First-principles data

With SevenNet-0 (machine-learned potential), we obtain for Ag8Sn3 (space group C2/m) (remark: without LO-TO splitting) a top optical phonon of 112 cm⁻¹.

With r2SCAN-L, we obtain for LaNi<sub>3</sub>PtGa<sub>6</sub> (space group Amm2) (remark: doubtful: it includes the strain energy of another functional's geometry) an energy of formation of -0.54 eV per atom.

With r2SCAN, we obtain for Zr<sub>2</sub>Ti<sub>2</sub>Zn (space group Cmmm) a density of states within about 0.2 eV of the Fermi level of 1.150 states/eV per atom, a shear modulus (Hill average) of 36.49 GPa, a Young's modulus (Hill average) of 97.80 GPa, a Poisson's ratio (Hill average) of 0.340, a longitudinal speed of sound in a polycrystal of 5.014 km/s and a transverse speed of sound in a polycrystal of 2.468 km/s.

With HSE06, we obtain for ordered Cs<sub>1.5</sub>Na<sub>0.5</sub>AuSb (space group Pm) a calculated smallest direct gap of 1.452 eV.

Calculations on ScGa2InN4 (space group Pmm2) with r2SCAN (remark: doubtful) yield a hole mass (harmonic mean over directions) of 0.844 m_e.

With BEEF-vdW, we obtain for Li2BeSiTe4 (space group Ama2) (remark: doubtful: it includes the strain energy of another functional's geometry) an energy of formation of -0.36 eV per atom.

Calculations on nickel gallium oxide (NiGa<sub>2</sub>O<sub>4</sub>) (space group Imma) with HSE06 yield a calculated band gap of 3.02 eV. Experimentally, NiGa2O4 (alloy, Fd-3m) has a band gap of 3.8 eV (film, spectroscopic ellipsometry).

Calculations on Mo<sub>3</sub>Se<sub>4</sub>Te<sub>2</sub> (space group P3m1) (at a pressure of 1 GPa) with GW (G0W0 from r2SCAN) yield a calculated band gap of 1.11 eV.

Calculations on ZrNi<sub>4</sub>Sb (space group F-43m) (+2.4% (001) biaxial strain, out-of-plane dimension fixed) with HSE03 yield a density of states within about 0.2 eV of the Fermi level of 0.170 states/eV per atom, a spin polarisation near the Fermi level of 4.77 % and a largest spin moment on one atom of 0.484 μB.

Calculations on LiIr<sub>2</sub>AgO<sub>6</sub> (space group R3) (+1% [11-20] uniaxial strain) with PBEsol yield a volume of 10.6 Å³ per atom.

With PET-OMAD-S+D3(BJ) (machine-learned potential), we obtain for C<sub>10</sub>H<sub>18</sub>Br<sub>2</sub>N<sub>4</sub>S<sub>2</sub>Sn (space group P-1) a lowest optical phonon at the zone centre (negative if imaginary) of 17.04 cm⁻¹.

Calculations on Sc<sub>6</sub>O (space group P-31m) with LDA yield a density of states within about 0.2 eV of the Fermi level of 1.545 states/eV per atom.

Calculations on NaMgScI<sub>6</sub> (space group P312) with MN15-L (remark: doubtful) yield a mean electron mass of 1.43 electron masses.

Calculations on NbCo2 (space group P63/mmc) (-1.5% uniaxial strain along [0001]) with r2SCAN yield a net moment of 0.86 μB per atom.

With N12, we obtain for MnAuLi (space group I4mm) (spins parallel) a volume of 14.8 Å³ per atom.

Calculations on Sr<sub>2</sub>AlBiO<sub>6</sub> (space group I4/m) with HSE06 yield a calculated smallest direct gap of 2.400 eV.